Computed values

r2SCAN predicts that orthorhombic AgTaS3 in Cmcm, orthorhombic has a unit-cell parameter a of 3.388 Å, a unit cell dimension b of 14.13 Å, a c of 7.780 Å, a theoretical density of 6.865 g/cm³, a mean nearest-neighbor separation of 2.492 Å and a mean nearest-neighbour (NN) distance of silver for a coordination number of 2 of 2.433 Å. As measured, it has a = 3.376, b = 14.061, c = 7.749 Å (diffraction, on the paper's own axes). As measured, AgTaS3 (phase not stated) has a density of 6.82 g/cm³ (orthorhombic, layered). r2SCAN predicts that tetragonal La2Zn2In in P4/mbm, tetragonal has a unit-cell parameter a of 7.300 Å, a c of 4.801 Å, a theoretical density of 6.793 g/cm³, a mean nearest-neighbor separation of 2.867 Å and a closest atom–atom distance of 2.549 Å. r2SCAN gives a substitutional La impurity in wolfram (12.5% La) a unit-cell parameter a of 3.240 Å, a ⟨d_NN⟩ (dopant site, 8-fold coordination) of 2.806 Å and a change in cell volume per atom of 6.855 %. PBEsol gives 4H-Ag in P63/mmc a unit-cell parameter a of 2.874 Å and a c of 9.332 Å. Measurements on it find a = 2.886, c = 10 Å (diffraction). r2SCAN predicts that a Cd atom occupying a Bi lattice site (site 1 of 3) in monoclinic AgBi3S5 in C2/m, monoclinic (1 in 18) has a unit-cell parameter a of 13.46 Å, a unit cell dimension b of 4.021 Å, a c of 16.53 Å, a ⟨d_NN⟩ (dopant site, 6-fold coordination) of 2.761 Å and a change in cell volume per atom of -1.455 %. r2SCAN gives monoclinic TiCu3O4 in P2/m, monoclinic a unit-cell parameter a of 5.461 Å, a unit cell dimension b of 2.954 Å and a c of 5.987 Å. r2SCAN gives a Mo atom occupying a Ge lattice site in stannite-type Cu2HgGeS4 (1 in 5) a unit-cell parameter a of 5.541 Å, a c of 10.41 Å, a ⟨d_NN⟩ (dopant site, 4-fold coordination) of 2.265 Å and a change in cell volume per atom of 0.398 %. r2SCAN predicts that Te substituting for P in BaPt2P in I41/amd (1 in 8) has a unit-cell parameter a of 5.248 Å, a c of 15.50 Å, a ⟨d_NN⟩ (dopant site, 4-fold coordination) of 2.640 Å and a change in cell volume per atom of 1.969 %.